Task: estimate the GGA-PBEsol result for Ga2 Mn1 S2 Se2 (P1).
Answer: transverse elastic wave velocity in the polycrystal 2.213 km s⁻¹ and θD^el 259.6 K

Q: What does GGA-PBEsol give for Hf3Zr5Al4 (Cm)?
A: The density of states N(E) averaged over approximately EF ± 0.4 eV is 0.797 states/eV per atom, the modulus of rigidity (Hill average) is 58.86 GPa, the Hill-averaged Young's modulus is 148.7 GPa, the max. Γ phonon freq. (computed cell) is 332.6 cm^-1, the excess enthalpy over a mechanical mixture of P-62m Zr2Al and P-62m Hf2Al is 3.595 meV/atom and the Poisson's ratio from the Hill-averaged bulk and shear moduli is 0.264.

Task: estimate the vdW-DF-C09 result for hafnium telluride (Hf3Te2) (I4/mmm) ((001) biaxial strain, ε = +1.5%).
Answer: density of states N(E) averaged over approximately EF ± 0.2 eV 0.563 states/eV per atom, strain energy per atom 7.294 meV/atom and mean biaxial stress (tension positive) 3.103 GPa

Q: What does GGA-PBEsol give for intermetallic Fe2Pd2Al (R-3m)?
A: The magnetization M is 1.11 μ_B/atom.

Task: estimate the vdW-DF3-opt2 result for indium scandium aluminum nitride (InScAl6N8) (P3m1).
Answer: ΔEf -1.35 eV atom⁻¹

Q: What does PET-OMAD-S (machine-learned potential) give for hafnium silicide (HfSi) (Fm-3m)?
A: The polycrystalline P-wave velocity is 4.477 km s⁻¹, the transverse elastic wave velocity in the polycrystal is 2.284 km s⁻¹ and the θD^el is 287.9 K.

Task: estimate the vdW-DF-cx result for Cd1 S3 Se2 Zn4 (I4mm).
Answer: V/N 18.8 Å^3/atom

Q: What does LDA give for lithium rhodium selenide (LiRhSe2) (R-3m)?
A: The ΔEf is -0.70 eV atom⁻¹.

Q: What does PET-MAD-S 1.6 (machine-learned potential) give for MgCd2HgSe4 (I-42m) (-2.4% biaxial strain in the (001) plane) (remark: without LO-TO splitting)?
A: The ω_max(Γ) is 297 cm^-1.

In experiments on unstrained Pt (Fm-3m), the volume is 15.09 Å³/atom (diffraction).
Q: What does r²SCAN+SOC give for Pt (Fm-3m) (+1.5% biaxial strain in the (111) plane)?
A: The V/N is 15.5 Å^3/atom.

Task: estimate the HSE06 result for intermetallic ScAu2Sn (I4/mmm).
Answer: density of states N(E) averaged over approximately EF ± 0.2 eV 0.296 states/eV per atom and average Fermi velocity 10.26 10⁵ m/s

Task: estimate the GGA-PBEsol result for intermetallic TiPtAuZn (I-4m2).
Answer: lowest zone-centre optic mode frequency (negative when imaginary) 68.27 cm^-1

Task: estimate the LDA result for intermetallic CoFe7 (Fm-3m) (remark: doubtful).
Answer: V/N 9.6 Å^3/atom

Q: What does LDA give for intermetallic WNbMo4 (P-3m1)?
A: The V/N is 15.5 Å^3/atom.

Q: What does r²SCAN+D4 give for magnesium aluminum gallium sulfide (Mg3AlGaS6) (R3m)?
A: The orientationally averaged effective hole mass (harmonic average) is 0.877 mₑ.

Task: estimate the GGA-PBEsol result for ZnSc2SeS3 (Cm).
Answer: low-frequency dielectric constant 9.5

Q: What does mBJ give for tantalum iridium silicide (TaIrSi) (F-43m)?
A: The orientationally averaged effective hole mass (harmonic average) is 0.698 mₑ.

Measurements on unstrained LuVO4 (I41/amd) find a band gap of 3.87 eV (luminescence excitation spectra).
Q: What does DD-RSH-CAM+SOC give for scheelite-type LuVO4 (I41/a) (+4.5% shear strain between [100] and [001])?
A: The computed E_gap is 5.52 eV.

Q: What does SevenNet-0 (machine-learned potential) give for strontium silver sulfide (SrAg2S2) (P-3m1) (remark: without LO-TO splitting)?
A: The ω_max(Γ) is 242 cm^-1.

Task: estimate the r²SCAN result for Sr3Ca3GeO8 (C2/m) (+3% biaxial strain in the (001) plane, other dimensions held).
Answer: computed minimum vertical band gap 2.487 eV

Task: estimate the EV93 result for magnesium cadmium zinc oxide (Mg2CdZnO4) (Cm).
Answer: average ε∞ 3.644 and direction-averaged n(0) 1.909

Task: estimate the TPSS result for intermetallic ZrZn2Ga (P4/mmm).
Answer: density of states N(E) averaged over approximately EF ± 0.2 eV 0.316 states/eV per atom and average Fermi velocity 6.344 10⁵ m/s

Task: estimate the HSE06 result for intermetallic IrRhAl2 (Cmme) (remark: doubtful: it includes the strain energy of another functional's geometry).
Answer: ΔEf -0.89 eV atom⁻¹

Task: estimate the SevenNet-l3i5+D3(BJ) (machine-learned potential) result for rubidium nitride (RbN3) (P4/mmm).
Answer: lowest zone-centre optic mode frequency (negative when imaginary) 86.84 cm^-1